{"formula": "In2 Se2 Sn1 Te2", "sg": "I-4m2", "xc": "r²SCAN", "a-axis length [Å]": 6.092, "unit-cell parameter c [Å]": 11.03, "density ρ [g/cm³]": 6.177, "average nearest-neighbor distance [Å]": 2.787}
{"formula": "As1 Ga1 In1 P1", "sg": "Pmm2", "case": "-0.8% biaxial strain in the (001) plane", "xc": "HSE", "a-axis length [Å]": 4.042, "lattice constant b [Å]": 4.050, "unit-cell parameter c [Å]": 17.58, "density ρ [g/cm³]": 5.028, "average nearest-neighbor distance [Å]": 2.461, "smallest first-neighbour distance of indium [Å]": 2.535}
{"formula": "C12H6Se6", "sg": "C2/c", "experiment": "a = 24.64, b = 11.077, c = 5.64 Å (single crystal, 295.02 K, single-crystal X-ray diffraction, on the paper's own axes)", "xc": "r²SCAN+D3(BJ)", "remark": "doubtful: two programs disagree under rVV10", "a-axis length [Å]": 24.01, "lattice constant b [Å]": 10.60, "unit-cell parameter c [Å]": 5.724}
{"formula": "GdAu3Pb6", "sg": "Cmcm", "xc": "PBE+U", "a-axis length [Å]": 9.798, "lattice constant b [Å]": 30.14, "unit-cell parameter c [Å]": 3.884}
{"formula": "In1 Ni2", "sg": "Pnma", "xc": "r²SCAN", "a-axis length [Å]": 5.303, "lattice constant b [Å]": 3.927, "unit-cell parameter c [Å]": 7.796, "density ρ [g/cm³]": 9.498, "average nearest-neighbor distance [Å]": 2.553, "smallest first-neighbour distance of indium [Å]": 2.548}
{"formula": "Co2 Cu1 Nb1 Ti1", "sg": "Pmc2_1", "xc": "r²SCAN", "a-axis length [Å]": 2.931, "lattice constant b [Å]": 6.750, "unit-cell parameter c [Å]": 6.787, "density ρ [g/cm³]": 7.968, "average nearest-neighbor distance [Å]": 2.436}
{"formula": "AlB5N6", "sg": "P3m1", "case": "at 6 GPa", "xc": "GGA-PBEsol", "a-axis length [Å]": 2.622, "unit-cell parameter c [Å]": 13.09, "density ρ [g/cm³]": 3.517, "average nearest-neighbor distance [Å]": 1.568, "smallest first-neighbour distance of boron [Å]": 1.519, "maximum first-shell bond length around boron [Å]": 1.604}
{"formula": "Ag1 Al2 Cu1 S4", "sg": "I-42m", "xc": "HSE", "a-axis length [Å]": 5.294, "unit-cell parameter c [Å]": 11.35, "density ρ [g/cm³]": 3.692, "average nearest-neighbor distance [Å]": 2.314, "smallest first-neighbour distance of copper [Å]": 2.341, "maximum first-shell bond length around copper [Å]": 2.341}
{"formula": "zinc-blende GaN", "sg": "F-43m", "experiment": "a = 4.5 Å (cubic), density = 6.095 g/cm³ (zincblende)", "xc": "HSE", "a-axis length [Å]": 4.497, "density ρ [g/cm³]": 6.115, "average nearest-neighbor distance [Å]": 1.947, "smallest first-neighbour distance of nitrogen [Å]": 1.947, "maximum first-shell bond length around nitrogen [Å]": 1.947}
{"formula": "CrB-type YCo", "sg": "Cmcm", "experiment": "a = 4.106, b = 10.358, c = 3.906 Å (single-crystal and powder diffraction, on the paper's own axes)", "xc": "r²SCAN", "a-axis length [Å]": 4.103, "lattice constant b [Å]": 10.15, "unit-cell parameter c [Å]": 3.854, "density ρ [g/cm³]": 6.120, "average nearest-neighbor distance [Å]": 2.535}
{"formula": "NiPO4 (nickel(III) phosphate)", "sg": "I4_1md", "xc": "r²SCAN", "a-axis length [Å]": 6.140, "unit-cell parameter c [Å]": 5.416, "density ρ [g/cm³]": 5.000, "average nearest-neighbor distance [Å]": 1.675}
{"formula": "Ni3 Sb1", "sg": "P6_3/mmc", "case": "at 10 GPa", "xc": "r²SCAN", "a-axis length [Å]": 5.149, "unit-cell parameter c [Å]": 4.172, "density ρ [g/cm³]": 10.33, "average nearest-neighbor distance [Å]": 2.525, "smallest first-neighbour distance of antimony [Å]": 2.575, "maximum first-shell bond length around antimony [Å]": 2.584}
{"formula": "Co4 P1 Si3 Y2", "sg": "P4mm", "case": "-2% uniaxial strain along [110]", "xc": "r²SCAN", "a-axis length [Å]": 3.831, "unit-cell parameter c [Å]": 9.620, "density ρ [g/cm³]": 6.220, "average nearest-neighbor distance [Å]": 2.376, "smallest first-neighbour distance of phosphorus [Å]": 2.211, "maximum first-shell bond length around phosphorus [Å]": 2.466}
{"formula": "C4H5N2O3P", "sg": "P2_1/c", "case": "at 2 GPa", "xc": "r²SCAN+D3(BJ)", "a-axis length [Å]": 7.458, "lattice constant b [Å]": 10.88, "unit-cell parameter c [Å]": 6.738, "density ρ [g/cm³]": 1.946, "average nearest-neighbor distance [Å]": 1.188, "smallest first-neighbour distance of nitrogen [Å]": 1.105}
{"formula": "Au2 Pd1", "sg": "C2/m", "case": "-2.4% uniaxial strain along [010]", "xc": "r²SCAN", "a-axis length [Å]": 9.065, "lattice constant b [Å]": 3.974, "unit-cell parameter c [Å]": 5.807, "density ρ [g/cm³]": 16.67, "average nearest-neighbor distance [Å]": 2.830, "smallest first-neighbour distance of palladium [Å]": 2.821}
{"formula": "In5AsSb4", "sg": "R3m", "xc": "r²SCAN", "a-axis length [Å]": 4.577, "unit-cell parameter c [Å]": 56.03, "density ρ [g/cm³]": 5.568, "average nearest-neighbor distance [Å]": 2.778, "smallest first-neighbour distance of antimony [Å]": 2.817, "maximum first-shell bond length around antimony [Å]": 2.847}
{"formula": "Ca3 O7 Ti2", "sg": "Cmc2_1", "case": "-0.75% biaxial strain in the (001) plane", "experiment": "Ca3 O7 Ti2 (Cmc21): a = 19.528 Å (single crystal, 300 K, synchrotron X-ray scattering, on the paper's own axes); unstrained Ca3 O7 Ti2 (Cmc21): density = 3.75 g/cm³ (annealed at 1200 C)", "xc": "r²SCAN", "a-axis length [Å]": 19.32, "lattice constant b [Å]": 5.375, "unit-cell parameter c [Å]": 5.492, "density ρ [g/cm³]": 3.820, "average nearest-neighbor distance [Å]": 2.027, "smallest first-neighbour distance of oxygen [Å]": 1.930}
{"formula": "Ni10 Se4 Si1 Sn1", "sg": "Cmmm", "case": "-0.8% uniaxial strain along [001]", "xc": "r²SCAN+rVV10", "a-axis length [Å]": 5.135, "lattice constant b [Å]": 17.88, "unit-cell parameter c [Å]": 5.082, "density ρ [g/cm³]": 7.472, "average nearest-neighbor distance [Å]": 2.366, "smallest first-neighbour distance of nickel [Å]": 2.317}
{"formula": "SnGe", "sg": "C2/m", "case": "+0.8% biaxial strain in the (001) plane", "xc": "r²SCAN", "a-axis length [Å]": 14.42, "lattice constant b [Å]": 4.369, "unit-cell parameter c [Å]": 7.485, "density ρ [g/cm³]": 5.475, "average nearest-neighbor distance [Å]": 2.571, "smallest first-neighbour distance of tin [Å]": 2.663}
{"formula": "chalcopyrite copper gallium selenide", "case": "+0.8% biaxial strain in the (110) plane", "experiment": "unstrained CuGaSe2 (I-42d): a = 5.618 Å; unstrained CuGaSe2 (chalcopyrite, I-42d): density = 5.56 g/cm³", "xc": "HSE", "a-axis length [Å]": 5.656, "unit-cell parameter c [Å]": 11.20, "density ρ [g/cm³]": 5.399, "average nearest-neighbor distance [Å]": 2.435, "smallest first-neighbour distance of gallium [Å]": 2.432, "maximum first-shell bond length around gallium [Å]": 2.438}
{"formula": "Ca2 Mn1 O3", "sg": "Immm", "case": "+3.6% uniaxial strain along [010]", "xc": "r²SCAN", "a-axis length [Å]": 3.274, "lattice constant b [Å]": 4.888, "unit-cell parameter c [Å]": 9.801, "density ρ [g/cm³]": 3.877, "average nearest-neighbor distance [Å]": 2.274, "smallest first-neighbour distance of oxygen [Å]": 2.243}
{"formula": "Hf2GeSiO8", "sg": "P-4m2", "case": "+0.5% biaxial strain in the (001) plane", "xc": "GGA-PBEsol", "a-axis length [Å]": 3.780, "unit-cell parameter c [Å]": 9.907, "density ρ [g/cm³]": 6.872, "average nearest-neighbor distance [Å]": 1.882, "smallest first-neighbour distance of silicon [Å]": 1.735, "maximum first-shell bond length around silicon [Å]": 1.910}
{"formula": "chalcopyrite-type zinc silicon phosphide", "case": "+0.8% biaxial strain in the (001) plane", "experiment": "unstrained ZnSiP2 (I-42d): density = 3.35 g/cm³ (298 K, pycnometry); unstrained ZnSiP2 (chalcopyrite, I-42d): a = 5.4, c = 10.441 Å (298 K)", "xc": "HSE", "a-axis length [Å]": 5.446, "unit-cell parameter c [Å]": 10.39, "density ρ [g/cm³]": 3.351, "average nearest-neighbor distance [Å]": 2.291, "smallest first-neighbour distance of phosphorus [Å]": 2.258, "maximum first-shell bond length around phosphorus [Å]": 2.390}
{"formula": "As2 Bi1 La4 Sb1", "sg": "P2/m", "case": "+1.2% uniaxial strain along [100]", "xc": "r²SCAN", "a-axis length [Å]": 7.910, "lattice constant b [Å]": 4.502, "unit-cell parameter c [Å]": 7.843, "density ρ [g/cm³]": 6.532, "average nearest-neighbor distance [Å]": 3.166, "smallest first-neighbour distance of arsenic [Å]": 3.121}